Compound  Space group  System  Method  Remark  Result  experiment
aluminum phosphate (AlPO4)  No. 82  neutral P monovacancy, biaxial ε_∥ = -1% on (001), 48 atoms/cell  GGA-PBEsol  -  average nearest-neighbor outward relaxation at the defect site -0.216 Å; greatest distance moved by any host atom 0.740 Å  -
HfCu2P2  No. 164  (0001) face, 12.1 Å slab  RPBE  -  work function φ 4.3 eV  -
Ga3InAl2Sb6  No. 157  (10-10) face, 13.1 Å slab  r²SCAN  -  surface energy per unit area 0.5 J m⁻²  -
Rb2KVF6  Fm-3m  O substituting for F, 8.33% O  PW91  doubtful  mean density of states in a window of roughly ±0.4 eV centred on E_F 0.219 states/eV per atom; degree of spin polarisation around E_F 99.99 %  -
nickel monoaluminide (NiAl)  -  (110) slab, thickness ≈ 14 Å, Ge substituted for the outermost Al  vdW-DF-C09  -  calculated band gap 0.0 eV  -
WMoSi4  -  (100) film, about 8 Å thick ({001} on the underlying tetragonal axes)  GGA-PBEsol  -  mean density of states in a window of roughly ±0.2 eV centred on E_F 0.568 states/eV per atom  -
GaAlAsSb  P3m1  neutral As-on-Sb antisite, 36-atom cell, from the pure elements  PBE+D3(BJ)  doubtful: it includes the strain energy of another functional's geometry  defect formation energy -0.5 eV  -
ReMoW2S8  No. 25  -  r²SCAN+rVV10  -  a-axis lattice constant 3.167 Å; lattice parameter b 12.42 Å; unit cell dimension c 5.510 Å; calculated density 6.944 g/cm^3; avg. NN distance r_NN 2.396 Å; mean interatomic distance between tungsten and its 6 nearest neighbouring atoms 2.409 Å  -
ordered ZnSe0.5S0.5  No. 3  -  Stillinger-Weber (force field)  doubtful: it relaxed to a cell whose proportions differ from the given one's by over 8%  frequency of the highest optical mode at Γ in the computed cell 441.9 cm⁻¹  -
tetratantalum hafnium pentacarbide (HfTa4C5)  No. 12  -  GGA-PBEsol  -  a-axis lattice constant 10.49 Å; lattice parameter b 3.161 Å; unit cell dimension c 7.747 Å; calculated density 14.30 g/cm^3; avg. NN distance r_NN 2.221 Å; angle between the a and c axes of the conventional cell 119.5 °  -
Cd2MgO3  No. 8  -  r²SCAN  doubtful: it includes the strain energy of another functional's geometry  enthalpy of formation -1.7 eV/atom  -
PdNi  -  (100) film, about 13 Å thick ({111} on the underlying cubic axes), with Au for the outermost Pd  GGA-PBE  -  work function φ 5.2 eV  -
NiPdSi2  No. 11  (001) face, 17.5 Å slab  GGA-PBE  doubtful: it includes the strain energy of another functional's geometry  surface energy per unit area 1.7 J m⁻²  -
WTaN2  No. 25  neutral Ta monovacancy (site 1 of 2), 24 atoms per supercell, pure elements as reference  MACE-MPA-0 (machine-learned potential)  -  defect formation energy 1.5 eV  -
wurtzite indium antimonide  No. 186  (10-10) face, 8.1 Å slab  PBEsol+D3(BJ)  -  E_vac − E_CBM 3.8 eV  InSb (F-43m): electron affinity 4.59 eV
Ag2W3  No. 69  -  GGA-PBEsol  -  volume 16 A^3/atom  -
Sn2AuPd  No. 164  -  GGA-PBEsol  -  a-axis lattice constant 4.151 Å; unit cell dimension c 5.608 Å; calculated density 10.73 g/cm^3; avg. NN distance r_NN 2.752 Å; smallest interatomic separation 2.735 Å  -
HgKAs  No. 194  substitutional Al on the Hg site, 1/8 substitution  LDA  doubtful: it includes the strain energy of another functional's geometry  substitution energy 0.3 eV  -
fcc nickel  -  (111) face, 10.2 Å slab  GGA-PBE  -  work function φ 5.0 eV  work function 5.36 eV (single crystal, (111) face, clean surface)
GeSb2SeTe3  -  freestanding sheet, in-plane strain ε_xx = ε_yy = +1%  GGA-PBE  doubtful  E_vac − E_CBM 3.8 eV  -
MoSTe  -  neutral antisite Te on the S sublattice in a sheet, 36-site supercell  HSE  -  calculated widest gap in the density of states around E_F 1.671 eV; calculated E_LUMO − E_HOMO 1.671 eV  -
ordered MoSeTe0.75S0.25  -  freestanding sheet  GGA-PBE  -  mean density of states in a window of roughly ±0.4 eV centred on E_F 0.287 states/eV per atom; ΔE_mix vs. isostructural 2D MoSeTe and 2D MoSeS 15.32 meV per atom  -
zirconium germanate (ZrGeO4)  No. 119  (100) face, 5.7 Å slab  GGA-PBEsol  -  E_vac − E_CBM 3.7 eV  -
orthorhombic chromium monoboride  -  substitutional C on the B site, 1/12 substitution  AM05  -  mean density of states in a window of roughly ±0.4 eV centred on E_F 0.694 states/eV per atom  -
BaSeS3  No. 11  (001) face, 13.6 Å slab  PBEsol+D3(BJ)  -  E_vac − E_CBM 3.9 eV  -
ordered In0.5Ga0.5N  No. 8  (010) face, 5.0 Å slab  GGA-PBEsol  -  avg. NN distance r_NN 1.946 Å; distance between the top and bottom atomic planes of the slab 3.621 Å; smallest interatomic separation 1.854 Å  -
ordered CuIn0.5Al0.5O2  No. 166  -  RPBE+D3  -  conduction-band effective mass 0.54 mₑ  -
CdTi  No. 129  (100) face, 8.6 Å slab  PW91  doubtful: it includes the strain energy of another functional's geometry  surface energy per unit area 1.1 J m⁻²  -
GaInNSb  No. 156  (11-20) face, 3.9 Å slab  r²SCAN  doubtful: it includes the strain energy of another functional's geometry  surface energy per unit area 0.2 J m⁻²  -
ordered HfTa0.5Nb0.5B4  No. 47  -  SevenNet-0 (machine-learned potential)  -  volume 10 A^3/atom  -
Al3PSb2  No. 119  -  SCAN  -  calculated widest gap in the density of states around E_F 1.116 eV; calculated E_LUMO − E_HOMO 1.116 eV  -
ordered NbAs0.75P0.25  No. 8  (010) face, 6.8 Å slab  r²SCAN  -  mean density of states in a window of roughly ±0.2 eV centred on E_F 0.374 states/eV per atom  -